Computed values

compound; symmetry; system; functional; remark; highest phonon wavenumber at q = 0 (without LO–TO splitting) [cm⁻¹]; experimental value
K2Cd; P6/mmm, #191; -; MACE-MPA-0 (machine-learned potential); without LO-TO splitting; 109; -
Ti2Mo8AlNi; P-1, #2; -; PET-OMat-S (machine-learned potential); without LO-TO splitting; 330; -
Be3HgS4; P-43m, #215; -; PET-OMat-S (machine-learned potential); without LO-TO splitting; 539; -
MgLiP; P4/nmm, #129; -; DFT-PBEsol; without LO-TO splitting; 455; -
ErNiAs; F-43m, #216; -; PET-OMat-S (machine-learned potential); without LO-TO splitting; 190; -
BiTlSeTe; P-6m2; -; PET-OMat-S (machine-learned potential); without LO-TO splitting; 147; -
C3H5N3O4; Cc, #9; at a pressure of 1.5 GPa; PET-MAD-S 1.6+D3(BJ) (machine-learned potential); without LO-TO splitting; 3345; C3H5N3O4 (Cc) at ambient pressure: highest zone-centre phonon = 3142 cm⁻¹ (infrared)
Nb2MnAu9; P4/mmm, #123; -; PET-OMat-S (machine-learned potential); without LO-TO splitting; 143; -
MgZnLa2In2; Immm; -; PET-MAD-S 1.6 (machine-learned potential); without LO-TO splitting; 246; -
PtIn3; I4/mmm, #139; -; HSE12; without LO-TO splitting; 151; -
Cu4SrCS; P-6m2, #187; -; PET-MAD-S 1.6 (machine-learned potential); without LO-TO splitting; 683; -
silver hexachlororhenate; Fm-3m, #225; -; MACE-MPA-0 (machine-learned potential); without LO-TO splitting; 349; -
C8H28F6N2O4V2; P-1; at 1 GPa; PET-OMat-S+D3(BJ) (machine-learned potential); without LO-TO splitting; 3163; -
KSrGeO3F; P-6m2, #187; -; DFT (LDA); without LO-TO splitting; 857; -
Zr4TaC5; I4/m, #87; -; DFT-PBEsol; without LO-TO splitting; 620; -
Lu3In5; Cmmm, #65; -; DFT-PBEsol; without LO-TO splitting; 148; -